Simulation summary

Formula, Space group, Case, experiment, Functional, Remark, Result
ordered In0.5Al0.5Sb, "P-4m2, no. 115", -1.6% (001) biaxial strain, -, PBEsol, -, wavenumber of the lowest-lying optical phonon at the Brillouin zone centre (negative if imaginary) 31.43 1/cm
SnCu4Pd, "F-43m, no. 216", -, -, PET-OMat-S (machine-learned potential), -, wavenumber of the lowest-lying optical phonon at the Brillouin zone centre (negative if imaginary) 46.95 1/cm
AlGa2InSb4, "P-42m, no. 111", -, -, MACE-MPA-0 (machine-learned potential), -, wavenumber of the lowest-lying optical phonon at the Brillouin zone centre (negative if imaginary) 49.90 1/cm
Rb2Mg2AsBi, "P4mm, no. 99", -, -, r2SCAN, -, wavenumber of the lowest-lying optical phonon at the Brillouin zone centre (negative if imaginary) 60.51 1/cm
InTi3B4, "Pmmm, no. 47", -, -, PBEsol, -, wavenumber of the lowest-lying optical phonon at the Brillouin zone centre (negative if imaginary) 137.1 1/cm; λ_ep 0.289; electron mean free path at 300 K 7.270 nm
Al3NAs2, I-4m2, at 12 GPa, -, r2SCAN, -, "wavenumber of the lowest-lying optical phonon at the Brillouin zone centre (negative if imaginary) 76.24 1/cm; isotropic average of the lattice thermal conductivity tensor at 300 K 22.15 W/mK; κ_L (⊥ c, 300 K) 28.08 W/mK; orientation-averaged phonon thermal conductivity at 300 K for isotopically pure material 22.15 W/mK"
Bi2AuNi, "P-3m1, no. 164", -, -, PBEsol, "doubtful: differences from other cells or methods may come from unequal k-meshes, smearings or other settings", wavenumber of the lowest-lying optical phonon at the Brillouin zone centre (negative if imaginary) 79.42 1/cm
LiF, "P6_3/mmc, no. 194", -, "LiF (Fm-3m): thermal conductivity 10 W/(m K) (single crystal, 273 K), thermal conductivity 17.6 W/(m K) (300 K); LiF (cubic, Fm-3m): thermal conductivity 11.3 W/(m K)", PBEsol, -, "wavenumber of the lowest-lying optical phonon at the Brillouin zone centre (negative if imaginary) 238.9 1/cm; isotropic average of the lattice thermal conductivity tensor at 300 K 18.85 W/mK; κ_L (⊥ c, 300 K) 13.20 W/mK; lattice thermal conductivity in the c direction at 300 K 30.16 W/mK; orientation-averaged phonon thermal conductivity at 300 K for isotopically pure material 18.93 W/mK"